DFT results

Q: What does r²SCAN give for the (11-20) As1 Cu1 Sr1 surface in P-6m2 (slab thickness = 8.3 Å)?
A: The calculated minimum direct band gap is 0.556 eV.

Q: What does HSE12 give for the (1 0 0) K1 Li2 Sb1 Se4 surface in I-42m (slab thickness = 10.5 Å)?
A: The calculated minimum direct band gap is 2.862 eV.

Task: estimate the HSE12 result for the (0 0 1) I3 Tl1 surface in Pnma (slab thickness = 9.6 Å).
Answer: calculated minimum direct band gap 3.048 eV

Task: estimate the HSE result for the (1 1 0) monoclinic wolframite ScNbO4 surface (slab thickness = 7.3 Å).
Answer: calculated minimum direct band gap 4.612 eV
In the lab, ScNbO4 (P2/c) shows an optical gap of 4.8 eV (from a fit with excitons, not a Tauc plot, at room temperature, by diffuse reflectance, on a powder).